NpCo2Ge2 (space group No. 139)
functional: Meep, on r2SCAN
wire-grid extinction ratio at 365 nm: 23.8 dB
wire-grid transmittance at 365 nm: 66 %

Zr2Sb3 (space group No. 148)
functional: r²SCAN
density: 6.39 g/cm³
energy above competing phases: 226 meV/atom
cohesive energy: 4.29 eV/atom
states at Fermi level: 0.51 per eV per atom

GaAl4Sb5 (space group No. 160), temperature: 300
functional: r²SCAN
lattice thermal conductivity in its best direction at 300 K by the Boltzmann equation in r2SCAN: 42.87 W/(m K)
mean lattice thermal conductivity with one isotope of each element at 300 K by the Boltzmann equation in r2SCAN: 39.19 W/(m K)
share of the heat-carrying phonons' scattering that is by four-phonon collisions at 300 K by the Boltzmann equation in r2SCAN: 17.3 %
free path beyond which half of the heat is carried at 300 K by the Boltzmann equation in r2SCAN: 404.5 nm
lattice thermal conductivity along a at 300 K by the Boltzmann equation in r2SCAN: 42.87 W/(m K)
lattice thermal conductivity along b at 300 K by the Boltzmann equation in r2SCAN: 42.87 W/(m K)

rock-salt scandium phosphide
functional: r²SCAN
density: 3.35 g/cm³
energy above competing phases: -267 meV/atom
cohesive energy: 5.40 eV/atom
states at Fermi level: 0.10 per eV per atom
lab value: density 3.364 g/cm³ (X-ray), cohesive energy 1062 kJ/mol (heats of formation)

Zr2Be2Tl (space group No. 65)
functional: r²SCAN
volume: 17.0 Å³/atom

magnesium chromite (space group No. 227)
functional: HSE
calculated least direct gap: 4.75 eV
lab value: MgCr2O4 (Fd-3m): band gap 2.98 eV (nanostructure)

Mg2MnTiO5 (space group No. 46)
functional: HSE06, on the structure from r2SCAN+U, of the electrons alone, at long wavelengths
birefringence: 0.087
refractive index: 1.948

zinc-blende BeS (space group F-43m)
functional: DD-RSH-CAM
calculated band gap: 4.71 eV
lab value: band gap 5.5 eV

orthorhombic BaI2 (space group Pnma)
functional: optB86b-vdW
volume: 41.2 Å³/atom
lab value: volume 42.18 Å³/atom (diffraction)

Ag2CrO2 (space group No. 164)
functional: r²SCAN
volume: 13.0 Å³/atom

Sr3LaMn2O8 (space group No. 38)
functional: r²SCAN
remark: the magnetic order is undecided
largest atomic moment: 2.97 μB
magnetisation: 0.44 T
size of the spin polarisation at Fermi level: 100 %
lead of parallel spins over the best other order: 1 meV per magnetic atom

fluoroperovskite cesium calcium fluoride, temperature: 300
functional: HSE
lattice thermal conductivity along c at 300 K by the Boltzmann equation in HSE06: 2.79 W/(m K)

ScHfSi2 (space group No. 38)
functional: r²SCAN
width of the hyperbolic range of photon energy: 0.00 eV
chroma C*: 4
lightness L*: 73
redness a*: 2
yellowness b*: -3
least plasma energy over polarisations: 2.78 eV

Ag4Sn3Se8 (space group R-3m), (10-11) surface
functional: r2SCAN+rVV10
work function: 4.86 eV

(20-1)-oriented CaZrSi2O7 surface (space group No. 5)
functional: r2SCAN+rVV10
surface energy: 1.56 J/m2

Li2SrAg2 (space group No. 123)
functional: r²SCAN
energy of formation: -0.19 eV/atom